Task: estimate the PBEsol result for Mo₃NbW in Fmm2 (under biaxial strain of +1% in the (001) plane).
Answer: V/N 16.0 A^3/atom

As measured, PbSe (Fm-3m) has a volume of 28.45 Å³/atom (120 K, diffraction).
Q: What does vdW-DF2 give for clausthalite (PbSe)?
A: The V/N is 33.6 A^3/atom.

As measured, unstrained MgF2 (P42/mnm) has a volume of 10.88 Å³/atom (diffraction).
Q: What does PBE give for rutile MgF2 in P42/mnm (+1.6% uniaxial strain along [110])?
A: The V/N is 11.4 A^3/atom.

Task: estimate the PET-OMat-S (machine-learned potential) result for Ga3Al2N5 in R3m (+0.75% biaxial strain in the (0001) plane).
Answer: V/N 11.4 A^3/atom